DFT results

Calculations on B4P3N (P-43m) with DFT (PBEsol) (remark: doubtful: it includes the strain energy of another functional's geometry) yield a formation energy referenced to the F-43m phases of BN and BP of 342.9 meV per atom.
With DFT (PBEsol), we obtain for the WP2(010) surface (Cmc21) (22.3 Å thin film) a surface energy of 1.7 J m-2.
With r2SCAN meta-GGA, we obtain for Lu2TaNbO8 (P2) a mass density of 8.758 g cm⁻³, an average nearest-neighbor distance ⟨dNN⟩ of 1.967 Å, a unit-cell parameter a of 5.065 Å, a lattice parameter b of 5.385 Å, a unit-cell parameter c of 5.253 Å and a conventional-cell β of 95.86 °.
With DFT (PBE), we obtain for TiIn (P-6m2) a DOS within ~0.2 eV of EF of 1.269 states/eV per atom, a ⟨vF⟩ of 2.689 10⁵ m/s, a spin polarisation near the Fermi level of -33.00 % and a maximum atom-resolved spin moment of 0.339 μ_B.
Calculations on Co substituting for W in WMoCuAl5 (P4/mmm) (1 in every 4 substituted) with DFT (PBEsol) yield a substitutional energy of -0.2 eV.
Calculations on Sn3Si5 (Amm2) with PET-OMat-S (machine-learned potential) yield an average volume per atom of 26 Å^3/atom.
Calculations on the (10-10) surface of AuCuSb2 (P-3m1) (7.5 Å film) with DFT (PBEsol) yield a workfunction of 4.3 eV.
With HSEsol, we obtain for corundum-type In2O3 a theoretical Eg (direct) of 2.369 eV. In the lab, In2O3 (cubic bixbyite, Ia-3) shows an optical gap of 3.75 eV.
Calculations on the GaP(110) surface (7.8 Å thin film) with PET-MAD-S 1.6 (machine-learned potential) yield a surface energy of 0.9 J m-2. As measured, the (110) surface of GaP (F-43m) has a surface energy of 1.9 J/m² (zinc-blende, (110) face).
With DFT-LDA, we obtain for the Pb2SSe(100) surface (P4/nmm) (8.6 Å thin film) a theoretical electronic band gap of 1.0 eV. Measurements on bulk PbS0.5Se0.5 (alloy, Fm-3m) find a band gap of 0.33 eV (300 K).
With DFT-LDA, we obtain for the (110) surface of xenotime YPO4 (I41/amd) (9.7 Å film) a surface energy of 1.2 J m-2.
Calculations on Mg3ZnCd2Te6 (Cm) with DFT (PBEsol) yield a conduction-band effective mass of 0.11 m0.